First-principles data

PBE0 predicts that CaC2 (calcium carbide) (I4/mmm, #139) (-3.6% (110) biaxial strain, out-of-plane dimension fixed) has a theoretical band gap of 2.80 eV.

PBEsol gives NaAc2FeS6 (sodium actinium iron sulfide) (Fm-3m, #225) a magnetization M of 0.27 μB/atom.

PBEsol predicts that Ag2MgGeSe2Te2 (P1, #1) has an average volume per atom of 28.3 Å³/atom.

PBEsol+DMFT gives Ba2SrRuO6 (barium strontium ruthenium oxide) (I4/m, #87) a theoretical band gap of 0.00 eV.

HISS predicts that intermetallic PuAl2 (Cmmm, #65) has a N(E) within ~0.4 eV of EF of 0.288 states/eV per atom and a largest single-site spin moment (m_max) of 4.755 μB.

PBEsol gives LaCoGa6 (P4/mmm) an elastic constant C33 of 154.8 GPa, an elastic constant C44 of 45.00 GPa, a Poisson's ratio (Hill) of 0.281, a polycrystalline longitudinal sound velocity of 4.654 km s⁻¹, a polycrystalline transverse sound velocity of 2.568 km s⁻¹ and a Debye temperature from elastic constants of 327.8 K.

PET-OMat-S (machine-learned potential) gives MgCd2HgS4 (magnesium cadmium mercury sulfide) (P3m1, #156) (lattice parameters set to MgCd2HgSe4 values) an elastic constant C44 of 16.30 GPa, a Poisson's ratio (Hill) of 0.222, a polycrystalline longitudinal sound velocity of 3.500 km s⁻¹, a polycrystalline transverse sound velocity of 2.093 km s⁻¹ and a Debye temperature from elastic constants of 223.5 K.

PBEsol predicts that Y2CoNi4Si3 (yttrium cobalt nickel silicide) (P-4m2, #115) (uniaxial strain ∥ [100]: -2%) has a magnetization M of 0.19 μB/atom.

HSE06 predicts that Cd2HgSe3 (cadmium mercury selenide) (P3m1, #156) (lattice parameters set to Cd2HgS3 values) has a theoretical band gap of 0.71 eV.

MACE-MPA-0 (machine-learned potential) predicts that NbO2 (niobium oxide) (I41/amd, #141) has an average volume per atom of 12.8 Å³/atom. Experimentally, NbO2 (I41/a) has a volume of 11.72 Å³/atom (diffraction).

PBEsol gives CsCrTeO6 (P312, #149) (pressurized to 5 GPa) a conduction-band effective mass of 0.79 m_0.

r2SCAN gives TiNb2Si2 (P4/mbm) (-1.5% biaxial strain in the (001) plane) a unit-cell parameter a of 6.566 Å, a lattice parameter c of 3.529 Å, a density of 6.326 g/cm3, a mean distance to the closest neighbouring atom of 2.489 Å, a minimum distance from Nb to its nearest neighbors of 2.562 Å and a first-shell Nb bond distance (max.) of 2.661 Å.